First-principles data

r2SCAN+rVV10 run on NaMgAlIrO6 (R3) finished: E_f = -2.0 eV/atom
r2SCAN run on Ir3Mn2Zr (P-3m1, trigonal) finished: magnetic moment per atom = 0.1 μ_B/atom
r2SCAN run on TlSe-type InTlS2 (I4/mcm, tetragonal) finished: cell volume per atom = 26 Å³/atom; vs measured: InTlS2 (P63/mmc): volume 23.43 Å³/atom (diffraction)
r2SCAN+U run on RuVO4 (I41md) finished: largest local moment = 0.89 μB, saturation magnetic polarisation Js = 0.19 T, magnitude of the spin polarisation P at the Fermi energy = 61 %